Co2NiRuSi8 (space group #65) by r2SCAN → volume per atom 13 Å^3/atom
Co2FeGa (space group Fm-3m) by PET-OMat-S (machine-learned potential) → volume per atom 12 Å^3/atom [expt.: volume = 11.80 Å³/atom (diffraction)]
Hf4S5SeTe2 (space group P3m1), at 2 GPa by PBE+D3(BJ) → volume per atom 22 Å^3/atom
CaO6SrTiZr (space group #25) by rigid-ion Morse (force field) → volume per atom 13 Å^3/atom
Cd8SSeTe6 (space group #25), +0.5% biaxial strain in the (100) plane by PBE → volume per atom 34 Å^3/atom
Sb3ScSe4Te2 (space group #160), +2% uniaxial strain along [0001] by MACE-MPA-0+D3(BJ) (machine-learned potential) → volume per atom 28 Å^3/atom
AlInP2 (space group #156), +0.5% biaxial strain in the (0001) plane by GFN1-xTB (tight binding) → volume per atom 24 Å^3/atom
fcc Au, -0.8% biaxial strain in the (001) plane by revPBE → volume per atom 18 Å^3/atom [expt.: unstrained Au (Fm-3m): volume = 16.96 Å³/atom (diffraction)]
C6NbTa3Ti2 (space group #5), at 20 GPa by MACE-MPA-0 (machine-learned potential) → volume per atom 10 Å^3/atom
F2Pb (space group #225) by PBEsol → volume per atom 17 Å^3/atom [expt.: volume = 17.46 Å³/atom (diffraction)]
NaBiHf2O6 (space group P4mm) by r2SCAN → volume per atom 14 Å^3/atom
Fe2Ni2Pd3Pt (space group #25), +0.8% biaxial strain in the (001) plane by PBEsol → volume per atom 13 Å^3/atom
Hf3Se4Te2 (space group #164) by PBE+D3(BJ) → volume per atom 26 Å^3/atom
Cd5SSe5Zn (space group #8) by PET-OMat-S (machine-learned potential) → volume per atom 28 Å^3/atom
WC-type CrC (space group P-6m2), -1% biaxial strain in the (0001) plane by PW91 → volume per atom 8 Å^3/atom
BaO3Si (space group #38), -1% biaxial strain in the (001) plane by rigid-ion Morse (force field) → volume per atom 13 Å^3/atom